First-principles data

Compound; Space group; System; experiment; Theory; Result
PbTl2GeTe2; -; ultrathin sheet; -; optB88-vdW; electronic DOS in a window of about ±0.2 eV centered on the Fermi energy 0.083 states/eV per atom
Bi2Se2Te; -; ultrathin sheet, 2L, θ = 180°, Se atop Te; -; HSE06@PBE; ionization potential (IP) 5.74 eV
wurtzite AlP; P63mc; -; -; PBEsol; average volume per atom 20.5 Å3/atom
TaNbC; P3m1; -; -; PBE; ΔE_f -0.61 eV atom⁻¹
kesterite Cu2ZnSnSe4; No. 82; -; Cu2ZnSnSe4 (I-42m): volume = 22.93 Å³/atom (diffraction); PET-MAD-S 1.6 (machine-learned potential); average volume per atom 23.2 Å3/atom
orthorhombic Y4AlInN6; No. 59; 2/2 superlattice; -; LDA; electron effective mass 0.31 mₑ
monoclinic Al2Ga2P2AsSb; No. 8; 2/2 superlattice; -; GFN1-xTB (tight binding); average volume per atom 23.1 Å3/atom
AlInGaP2As; Pmm2; 1 + 1 superlattice; -; GW (G0W0 from PBEsol); theoretical electronic band gap 1.68 eV
rhombohedral BaSrCa2N2Cl2; No. 160; 1/1 superlattice; -; PBE; theoretical electronic band gap 1.57 eV
orthorhombic Cu2InSb; No. 31; -; -; SevenNet-0 (machine-learned potential); ΔE_f 0.05 eV atom⁻¹
trigonal In3GaTe2S2; No. 156; -; -; r2SCAN+D3(BJ); ΔE_f -0.55 eV atom⁻¹
SiSSe; -; ultrathin sheet, 2L, θ = 180°, Se atop Si; -; PBE+D3(BJ); theoretical electronic band gap 0.35 eV